Calculated properties

According to r2SCAN, 10^17.8 cm⁻³ Al-doped 4H-SiC from growth at 1500 °C and anion share 1 (remark: an upper limit) has a log10 of the number of compensating elementary charges per cm³ of 12.
At the DFT (PBE) level, the (102) surface of LaY in P4/nmm shows a surface energy σ of 0.8 J/m^2.
According to HSE06 hybrid DFT, the lead thorium iodide PbThI<sub>6</sub> in P-31c has a calculated electronic band gap of 2.9 eV.
According to r2SCAN meta-GGA, Ra2PdAu in P21/m (no spin) has a ρ<sub>calc</sub> of 9.04 g/cm3, a cohesive energy E<sub>c</sub> of 3.21 eV per atom and a DOS(E<sub>F</sub>) of 0.525 per eV per atom.
According to r2SCAN meta-GGA, TbNi2Si2 in I4/mmm (remark: 4f levels left out) has a calculated electronic band gap of 0.0 eV.
At the r2SCAN meta-GGA level, NbMoAs<sub>2</sub>S<sub>4</sub> in R3m shows a mean atomic volume of 21 Å³/atom.
According to r2SCAN meta-GGA, BeAl<sub>4</sub>B<sub>2</sub>O<sub>10</sub> in P-1 has a mean atomic volume of 8 Å³/atom.
Experimentally, BiCuOSe (P4/nmm) has a band gap of 0.8 eV (tetragonal ZrCuSiAs type, powder, 300 K, UV-Vis diffuse reflectance). According to HSE06 hybrid DFT, BiCuOSe (bismuth copper oxyselenide) in P4/nmm has a calculated electronic band gap of 1.2 eV.